First-principles data

Formula & Space group & System & Theory & Bulk modulus [GPa] & experimental value \\
\hline
RbTlAu2Br6 & Cm & no spin & r2SCAN+rVV10 & 19 & - \\
tetragonal ThCu$_{2}$Ge$_{2}$ & I4/mmm & - & DFT (r2SCAN) & 125 & - \\
α-Ga$_{2}$O$_{3}$ & - & - & DFT (PBE) & 200 & bulk modulus 220 GPa (powder, synchrotron X-ray diffraction in a diamond-anvil cell) \\
triclinic NaB$_{3}$O$_{5}$ & P1 & - & DFT (r2SCAN) & 55 & - \\
ThAu2Al2 & P4/nmm & - & DFT (r2SCAN) & 126 & - \\
cubic Nb$_{3}$Co & Pm$\bar{3}$n & - & DFT (r2SCAN) & 189 & - \\
NaCl-type CuBr & - & - & DFT (r2SCAN) & 59 & CuBr (F-43m): bulk modulus 36.6 GPa (powder, high-pressure neutron diffraction) \\
orthorhombic CdSeO$_{4}$ & Cmcm & - & r2SCAN+rVV10 & 55 & - \\
jadeite-type NaAlGe$_{2}$O$_{6}$ & C2/c & - & DFT (r2SCAN) & 110 & - \\
RbFeN2 & Fd-3m & - & DFT (r2SCAN) & 125 & - \\
LiCuO2 & C2/m & - & DFT (r2SCAN) & 92 & - \\
hexagonal LaPdZn & P$\bar{6}$2m & - & DFT (r2SCAN) & 78 & - \\
orthorhombic YAg$_{4}$Si$_{2}$ & Cmmm & - & DFT (r2SCAN) & 104 & - \\
tetragonal AcCuSn & P4$_{2}$mc & - & DFT (r2SCAN) & 67 & - \\
tetragonal NaSiBO$_{4}$ & I$\bar{4}$ & no spin & DFT (r2SCAN) & 103 & - \\
orthorhombic SeO$_{2}$ & Pbcm & - & r2SCAN+rVV10 & 31 & - \\
Rb2HgO2 & I4/mmm & - & r2SCAN+rVV10 & 32 & - \\
NaNi2CoO6 & C2/m & - & r2SCAN+rVV10 & 98 & - \\
orthorhombic BaTa$_{2}$Se$_{3}$S & Cmm2 & - & r2SCAN+rVV10 & 75 & - \\
K3Au3Bi2 & R-3m & - & r2SCAN+rVV10 & 24 & - \\
orthorhombic ScNiSi$_{3}$ & Cmmm & - & DFT (r2SCAN) & 135 & - \\
ScPd6Al & Fm-3m & - & DFT (r2SCAN) & 171 & - \\
tetragonal NaLaO$_{2}$ & I4$_{1}$/amd & - & DFT (r2SCAN) & 87 & - \\
HfRe2 & P63/mmc & - & DFT (PBE) & 261 & - \\
magnetoplumbite-type SrFe$_{12}$O$_{19}$ & - & - & r2SCAN+U & 183 & - \\
behierite (TaBO$_{4}$) & - & - & DFT (PBE) & 270 & - \\
hexagonal LaPt$_{2}$Pb & P6$_{3}$/mmc & - & DFT (r2SCAN) & 106 & - \\
hexagonal TaCrP & P$\bar{6}$2m & - & DFT (r2SCAN) & 216 & - \\
CeBC & C2/m & - & DFT (r2SCAN) & 97 & - \\
Cu2GaSe2I & Cmc21 & - & r2SCAN+rVV10 & 49 & - \\
tetragonal Na$_{2}$NiF$_{4}$ & I4/mmm & - & r2SCAN+rVV10 & 70 & - \\
Nb4MoRu3 & Im-3m & - & DFT (PBE) & 233 & - \\